NaMnO2 (sodium manganese dioxide) (space group I4_1/amd); r²SCAN+U; largest atomic moment: 3.35 μB; magnetisation: 0.00 T; lead of parallel spins over the best other order: -45 meV per magnetic atom [lab value: NaMnO2 (C2/m): ordered moment = 2.92 μB (for Mn)]
tavorite-type basic iron sulfate; r²SCAN+U+rVV10; largest atomic moment: 4.01 μB; magnetisation: 0.00 T; lead of parallel spins over the best other order: -74 meV per magnetic atom [lab value: Fe(SO4)(OH) (Pnma): ordered moment = 4.55 μB (for Fe, 4.2 K, neutron powder diffraction)]